{"compound": "Mg3ZnO4", "space_group": "Pm-3m", "system": "+3.6% shear strain between [001] and [110]", "method": "DFT-PBE", "lowest optical-branch frequency at the BZ center (negative for an imaginary mode) [cm⁻¹]": 175.5, "mean electronic dielectric constant ε∞": 3.731}
{"compound": "ordered Si0.5Ge0.5", "space_group": "P-3m1", "method": "DFT-HSE06", "calculated minimum direct band gap [eV]": 0.679}
{"compound": "vanadium(IV) selenide", "system": "isolated sheet, biaxially strained in plane by +2%", "method": "DFT-PBE", "lowest optical-branch frequency at the BZ center (negative for an imaginary mode) [cm⁻¹]": 113.1}
{"compound": "Ta2NbMoC4", "space_group": "C2/m", "system": "+1.5% (100) biaxial strain", "method": "revPBE", "electronic density of states near the Fermi level (within about 0.2 eV) [states/eV per atom]": 0.305}
{"compound": "FeCoNi", "space_group": "P3m1", "system": "+3.6% shear strain between [0001] and [1-100]", "method": "DFT-PBE", "magnetic moment per atom [Bohr magnetons per atom]": 1.6, "experiment": "unstrained Fe0.333Co0.333Ni0.333 (alloy, Fm-3m): saturation moment per atom 1.702 μB (5 K, SQUID magnetometry)"}
{"compound": "Ba2TiSnO6", "space_group": "Fm-3m", "system": "at a pressure of 8 GPa", "method": "DFT-PBE", "cell volume per atom [Å³ per atom]": 13}
{"compound": "TiNb3Co4", "space_group": "P4/mmm", "system": "+2% biaxial strain parallel to (001), zero out-of-plane strain", "method": "DFT (LDA)", "calculated band gap [eV]": 0.0}
{"compound": "VAlO3", "space_group": "R32", "method": "DFT-r2SCAN", "electronic density of states near the Fermi level (within about 0.2 eV) [states/eV per atom]": 0.518, "spin polarisation of the electronic states near the Fermi level [%]": 100, "highest spin moment of any atom [Bohr magnetons]": 1.871}
{"compound": "ZrSn3S8", "space_group": "R-3m", "system": "uniaxially strained by -2% along [0001]", "method": "DFT-PBE", "mean transverse strain ε_trans [%]": 0.396}
{"compound": "HfTiO4", "space_group": "P-421m", "system": "+6.75% shear strain between [100] and [001]", "method": "DFT-PBE", "calculated band gap [eV]": 2.3, "experiment": "HfTiO4 (orthorhombic, Pbcn): optical gap 3.42 eV (film, annealed, indirect allowed transition, XPS Hf:Ti 0.38:0.62, optical absorption)"}
{"compound": "ordered KTa0.5Nb0.5S3", "space_group": "Pmm2", "method": "DFT-PBE", "formation energy per atom [eV/atom]": -1.0}
{"compound": "ordered LiTa0.5Nb0.5O3", "space_group": "Fm-3m", "method": "DFT-PBEsol", "lowest optical-branch frequency at the BZ center (negative for an imaginary mode) [cm⁻¹]": -226.2, "mean electronic dielectric constant ε∞": 5.743, "orientationally averaged refractive index in the long-wavelength limit": 2.397, "Δn (ne − no)": 0.000}
{"compound": "indium(II) selenide", "space_group": "I4/mcm", "method": "DFT-r2SCAN", "formation energy per atom [eV/atom]": -0.6, "experiment": "InSe (phase not stated): formation enthalpy -120 kJ/mol"}
{"compound": "YHg", "space_group": "Pm-3m", "method": "DFT-r2SCAN", "electronic density of states near the Fermi level (within about 0.2 eV) [states/eV per atom]": 0.762, "mean Fermi velocity ⟨vF⟩ [10⁵ m/s]": 4.829, "GH [GPa]": 30.62, "Hill-averaged Young's modulus [GPa]": 80.62, "c11 [GPa]": 100.6, "c12 [GPa]": 59.40}
{"compound": "TaNbMoSi6", "space_group": "P2221", "system": "P2221 configuration, 100% heteroatomic pairs", "method": "PET-OMat-S (machine-learned potential)", "B0 [GPa]": 188}
{"compound": "lead(II) telluride", "space_group": "Fm-3m", "method": "DFT-PBEsol", "B0 [GPa]": 46, "experiment": "bulk modulus 40.1 GPa"}
{"compound": "ordered GaTe0.5Se0.5", "space_group": "R3m", "method": "PBE+D3(BJ)", "average nearest-neighbor distance ⟨dNN⟩ [Å]": 2.518, "cell parameter a [Å]": 3.940, "cell length c [Å]": 24.21, "average nearest-neighbor distance at the 4-coordinate Ga site [Å]": 2.552}
{"compound": "Hf2TiNbN4", "space_group": "Cmmm", "method": "DFT-PBEsol", "electronic density of states near the Fermi level (within about 0.2 eV) [states/eV per atom]": 0.400}
{"compound": "zirconium(IV) selenide", "space_group": "P42/nmc", "system": "at a pressure of 2 GPa", "method": "MACE-MPA-0 (machine-learned potential)", "cell volume per atom [Å³ per atom]": 24}
{"compound": "Co3Ag2Cu", "space_group": "P3m1", "method": "DFT-PBE", "formation energy per atom [eV/atom]": 0.3}
{"compound": "Cd3SSe2", "space_group": "I-4m2", "method": "DFT-PBE", "c33 [GPa]": 59.79, "c44 [GPa]": 22.37, "Poisson's ratio from the Hill-averaged bulk and shear moduli": 0.352, "polycrystalline longitudinal sound velocity [km/s]": 3.683, "polycrystalline shear wave velocity [km/s]": 1.759, "Debye temperature ΘD from the average sound velocity [K]": 192.3}
{"compound": "ordered HfSi0.75Ge0.25", "space_group": "Cmmm", "method": "DFT (LDA)", "electronic density of states near the Fermi level (within about 0.2 eV) [states/eV per atom]": 0.423}
{"compound": "stannous oxide", "system": "isolated sheet, uniaxial ε = -3% along the shortest lattice translation", "method": "DFT (LDA)", "E_vac − E_CBM [eV]": 2.7}
{"compound": "ordered Sn0.5Ge0.5Se", "space_group": "Pmn21", "method": "rev-vdW-DF2", "remark": "doubtful", "me* [m0]": 0.22}
{"compound": "Cs2FeGaS4", "space_group": "C2", "system": "-1.5% (001) biaxial strain", "method": "DFT (LDA)", "remark": "doubtful", "me* [m0]": 3.15}
{"compound": "ordered In0.5Ga0.5AlO3", "space_group": "R3", "method": "DFT-PBE", "calculated band gap [eV]": 3.0}
{"compound": "Li2CoCl4", "space_group": "Cmmm", "method": "DFT-r2SCAN", "cell volume per atom [Å³ per atom]": 19}
{"compound": "Hf2SnS6", "system": "isolated sheet, using the Hf2TiS6 cell parameters", "method": "DFT-PBEsol", "average nearest-neighbor distance ⟨dNN⟩ [Å]": 2.494, "out-of-plane distance between the outermost atoms [Å]": 3.239, "average nearest-neighbor distance at the 6-coordinate Sn site [Å]": 2.550}
{"compound": "MgCd2S3", "space_group": "P63mc", "system": "-2% (10-10) biaxial strain", "method": "LAK", "calculated minimum direct band gap [eV]": 2.484}
{"compound": "rock-salt scandium mononitride", "system": "+2.4% biaxial strain parallel to (001), zero out-of-plane strain", "method": "DFT-PBEsol", "average nearest-neighbor distance ⟨dNN⟩ [Å]": 2.236, "shortest Sc–neighbor distance in the first coordination shell [Å]": 2.236, "distance from Sc to its farthest first-shell neighbor [Å]": 2.290}
{"compound": "Al6N5P", "space_group": "P3m1", "system": "+2% (0001) biaxial strain", "method": "DFT-PBEsol", "electronic density of states near the Fermi level (within about 0.4 eV) [states/eV per atom]": 0.049, "average in-plane normal stress (+ tensile, − compressive) [GPa]": 5.791}
{"compound": "Ga2Al2NP3", "space_group": "Pm", "method": "PET-OMAD-S (machine-learned potential)", "formation energy per atom [eV/atom]": -0.4}